ZrTiMoN₃ in P3m1 / PET-OMat-S (machine-learned potential) / mean atomic volume: 10.6 Å³ per atom
rock-salt zinc(II) sulfide in Fm3̄m / PBEsol / mean atomic volume: 15.8 Å³ per atom; vs measured: ZnS (16-layer polytype, P63mc): volume = 19.78 Å³/atom (diffraction)
NbMoSe3Te in P3m1 / r2SCAN+D3(BJ) / mean atomic volume: 22.5 Å³ per atom
AlB₃N₃P in Imm2, at 3 gigapascals / rev-vdW-DF2 / mean atomic volume: 10.7 Å³ per atom